* InN2Y (P3m1): rSCAN (remark: doubtful: it includes the strain energy of another functional's geometry) E_form -0.90 eV per atom
* Ge3Si (P-4m2): rVV10 volume per atom 23.2 Å³ per atom
* C3GeO8 (C2), uniaxial [100] strain of +2%: DFT-r2SCAN largest C–ligand distance in the first coordination shell 1.472 Å, average strain perpendicular to the loading direction -0.480 %
* F3O4PSn3 (R3), biaxially strained by +1% in the (0001) plane: DFT-PBEsol (remark: doubtful) hole conductivity effective mass (directional harmonic mean) 4.830 m_e
* Rb2PdCl4 (P4/mmm), +1.6% biaxial strain in the (001) plane: DFT-PBE energy relative to the unstrained structure 0.404 meV atom⁻¹, mean biaxial stress (tension positive) 0.327 GPa
* GaIn5Sb6 (Pm): PET-OMat-S (machine-learned potential) lowest optical phonon frequency at Γ (imaginary shown as negative) 25.37 cm⁻¹
* B6N5Sb (R32): rVV10 lowest optical phonon frequency at Γ (imaginary shown as negative) -218.4 cm⁻¹
* In3GaSe3S, sheet, +1.5% biaxial strain in its plane: DFT-r2SCAN electron affinity χ 4.55 eV
* Bi-II: DFT-PBEsol volume per atom 32.4 Å³ per atom; vs experiment: Bi (R-3m): volume = 35.07 Å³/atom (78 K, diffraction)
* B2CoNi3 (C2): DFT-PBE volume per atom 8.7 Å³ per atom
* AsHg3ISe4 (P6_3mc), at 3 GPa: RPBE hole conductivity effective mass (directional harmonic mean) 0.847 m_e
* GaO4V (Cmmm): MACE-MPA-0+D3(BJ) (machine-learned potential) K0 190 GPa
* CsMo2O8Sc (P-3m1), uniaxial [1-100] strain of -0.5%: DFT-PBE conduction-band effective mass 1.18 m_e
* Li2O4SiSr (P3_121): PBE0@PBE calculated minimum direct band gap 7.513 eV
* K2SrC2O6 (R-3m): MACE-MPA-0 (machine-learned potential) volume per atom 15.7 Å³ per atom
* Al2Ga (P-3m1): DFT-PBE lattice parameter a 2.878 Å, c-axis lattice parameter 7.154 Å, ρ 4.003 g/cc, avg. NN distance rNN 2.878 Å